When indium vanadium oxide (InVO3) (R3c) is calculated with GGA-PBEsol, the computed band gap is 0.00 eV.
We ran r²SCAN on rutile GeO2 (+0.8% equibiaxial strain in (001)) and found that its computed band gap is 2.43 eV. Experiment gives unstrained GeO2 (rutile, P42/mnm) a band gap of 4.6 eV (single crystal, spectroscopic ellipsometry).
When Sn2Ge3SiN8 (C2) (+3.6% biaxial strain in the (001) plane) is calculated with PBE0@PBE, the computed band gap is 2.50 eV.
When SnSi3C2Ge2 (Cm) (+0.5% biaxial strain in the (010) plane) is calculated with LDA, the computed band gap is 0.00 eV.
We ran GGA-PBE on SiTeO4 (Cmmm) (under an applied pressure of 20 GPa) and found that its computed band gap is 0.00 eV.
We ran GW (G0W0@PBE) on Cs2IBr (P4/mmm) and found that its computed band gap is 5.76 eV.
When indium arsenide (InAs) (Cmcm) is calculated with SCAN, the computed band gap is 0.00 eV. When InAs (phase not stated) is measured, the band gap is 0.36 eV (typical value).
When rubidium lithium fluoride (RbLiF2) (C2/c) (+0.8% [100] uniaxial strain) is calculated with HSE06@PBE, the computed band gap is 8.62 eV.